Calculated properties

AM05 gives BaPbPI [Pmm2] (remark: doubtful: the gap is so narrow that the bands may be crossed or inverted) a calculated E_gap of 0.10 eV.

Experiment gives CsPbBr1.5Cl1.5 (alloy, Pnma) a band gap of 2.6 eV (diffuse reflectance). DFT (LDA) gives Cs2Pb2Cl3Br3 [Pmm2] a calculated E_gap of 1.70 eV.

rSCAN predicts that Ba₃WS₆ [Fm-3m] has a calculated E_gap of 0.29 eV.

DFT-PBEsol predicts that a two-dimensional structure of Sb₂Te₃ (diantimony tritelluride) has a calculated E_gap of 0.71 eV.

HSE06@PBE predicts that AuGaO3 [C2/c] has a calculated E_gap of 2.78 eV.

hybrid DFT (HSE06) predicts that RbSn₂AsBr₂ [P-6m2] ([1-100]–[11-20] shear strain: +2.25%) (remark: doubtful: the step to a band edge, which was taken from another method's bands, may not hold here) has a calculated E_gap of 0.00 eV.

DFT-PBE gives Mo₂NbCN₂ [P3m1] (fixed Ta₂NbCN₂ cell) a calculated E_gap of 0.00 eV.

Measurements on Mg0.5Zn0.5O (alloy) find a band gap of 4.5 eV (film, metastable solid solution). rSCAN gives ordered Mg₀.₅Zn₀.₅O [P-4m2] (under 4 GPa) a calculated E_gap of 2.60 eV.

WC gives NaBiZr₂O₆ [P4/mmm] a calculated E_gap of 1.87 eV.

SCAN gives K₂N₂O₃S₃ [Pm] a calculated E_gap of 1.32 eV.

BLYP predicts that TaWSi₄ [C2/m] (+3% axial strain along [100] at fixed cross-section) has a calculated E_gap of 0.00 eV.

DFT (LDA) predicts that SnPbSeTe [Pmn2₁] has a calculated E_gap of 0.51 eV.

rev-vdW-DF2 predicts that ordered W₀.₅Mo₀.₅Se₁.₅Te₀.₅ [P3m1] has a calculated E_gap of 0.71 eV.

HSEsol gives a two-dimensional structure of GeSe (germanium(II) selenide) a calculated E_gap of 1.24 eV.

DFT (LDA) gives Sb2STe2 [C2/m] a calculated E_gap of 0.00 eV.

GW (G₀W₀@PBE) predicts that Mg2AsI [R3m] (+3% biaxial strain in the (0001) plane) has a calculated E_gap of 1.56 eV.

Experimentally, Mg0.25Zn0.75O (alloy, wurtzite, P63mc) has a band gap of 3.8 eV (film, 300 K, optical absorption). BLYP predicts that ordered Mg₀.₂₅Zn₀.₇₅O [P3m1] has a calculated E_gap of 1.24 eV.

DFT-PBE predicts that ordered LiTa₀.₅Nb₀.₅O₃ [R-3] has a calculated E_gap of 2.79 eV.

Experiment gives SrHfO3 (cubic perovskite, Pm-3m) a band gap of 6.1 eV. WC predicts that tetragonal SrHfO3 [I4/mcm] has a calculated E_gap of 3.98 eV.

As measured, unstrained LiBO2 (P21/c) has an optical gap of 7.56 eV (vacuum-UV transmission cutoff). DFT-PBEsol gives LiBO2 [P21/c] (-2.25% uniaxial strain along [001]) a calculated E_gap of 5.70 eV.

DFT-PBEsol predicts that LuNi4Sn [F-43m] (+1% biaxial strain in the (001) plane, other dimensions held) has a calculated E_gap of 0.00 eV.

AM05 gives CoNi₃O₄ [Cmmm] (uniaxial strain ε = +2% along [001]) a calculated E_gap of 0.00 eV.

PBEsol+D3 gives 2H-copper aluminum dioxide [P6₃/mmc] (biaxially strained by +2.4% in the (0001) plane, cell otherwise fixed) a calculated E_gap of 1.88 eV.

In the lab, InP (P63mc) shows a band gap of 1.42 eV (nanostructure, 300 K, photoluminescence). GW (G₀W₀@PBE) gives wurtzite InP [P63mc] a calculated E_gap of 1.14 eV.

DFT (r2SCAN) predicts that LiAg₃O₂ [Ibam] has a calculated E_gap of 1.11 eV.

In experiments on unstrained TaTe2 (C2/m), the band gap is 0 eV (metallic, no gap). DFT (LDA) gives TaTe₂ (tantalum(IV) telluride) [R-3m] (uniaxial strain ε = -1.5% along [11-20]) a calculated E_gap of 0.00 eV.

DFT-PBEsol predicts that Sr2HfZrO6 [Amm2] (at 12 GPa) has a calculated E_gap of 3.55 eV.

DFT (r2SCAN) predicts that ordered Mg₀.₇₅Zn₀.₂₅O [Pm-3m] has a calculated E_gap of 3.04 eV.

DFT-PBEsol gives AlBNP [Cm] (+1% uniaxial strain along [001], other dimensions held) a calculated E_gap of 0.00 eV.

r2SCAN+D3(BJ) predicts that Na₂HgI₄ [I-4] ((001) plane strained biaxially by +1%) has a calculated E_gap of 2.73 eV.

Measurements on Bi2S3 (Pnma) find a band gap of 1.3 eV (direct). DFT (LDA) gives Bi2S3 [R-3m] a calculated E_gap of 0.26 eV.

DFT-PBEsol predicts that MnSeTe [P21/c] (+2.4% uniaxial strain along [001]) has a calculated E_gap of 0.00 eV.